First-principles data

Ni3Au in Pm-3m / DFT-PBEsol / atomic volume 12.0 Å³/atom
GeSi2 in Cm, -2% uniaxial strain along [010] / DFT-PBEsol / atomic volume 20.6 Å³/atom
bixbyite Gd2O3 / CHGNet 0.3.0 (machine-learned potential) / atomic volume 16.0 Å³/atom; vs measured: volume 15.80 Å³/atom (293 K, diffraction)
ordered EuTe0.5Se0.5 in R-3m / SevenNet-0 (machine-learned potential) / atomic volume 32.3 Å³/atom
Pb4SnSe5 in R-3m, -1% biaxial strain in the (0001) plane / GFN1-xTB (tight binding) / atomic volume 25.0 Å³/atom
ordered Si0.25Ge0.75O2 in C2 / DFT-PBEsol / atomic volume 14.7 Å³/atom
VPtTe4 in P2/m / PET-OMat-S (machine-learned potential) / atomic volume 26.8 Å³/atom
Pb8SeTe7 in C2/m / GFN1-xTB (tight binding) / atomic volume 29.5 Å³/atom
LiRuGa2 in Fm-3m / DFT-PBE / atomic volume 14.0 Å³/atom; vs measured: volume 14.03 Å³/atom (diffraction)
rock-salt TiN, (110) plane strained biaxially by -1.5% / PET-OMat-S (machine-learned potential) / atomic volume 9.4 Å³/atom; vs measured: unstrained TiN (Fm-3m): volume 9.51 Å³/atom (diffraction)
Na2Au in I4/mcm / DFT-PBE / atomic volume 25.8 Å³/atom; vs measured: volume 25.31 Å³/atom (diffraction)
Mo3Ni in Pm-3m / SCAN / atomic volume 14.2 Å³/atom
Fe2Pt3Ni3 in Cmmm, -1.5% uniaxial strain along [010] / EAM (force field) / atomic volume 12.1 Å³/atom
Ga2AlSb3 in P3m1, (10-10) plane strained biaxially by -1% / PET-MAD-S 1.6 (machine-learned potential) / atomic volume 28.7 Å³/atom
MnGa4 in Im-3m / DFT-PBE / atomic volume 17.7 Å³/atom
Sr2PbSnO6 in C2/m / DFT-PBE / atomic volume 14.6 Å³/atom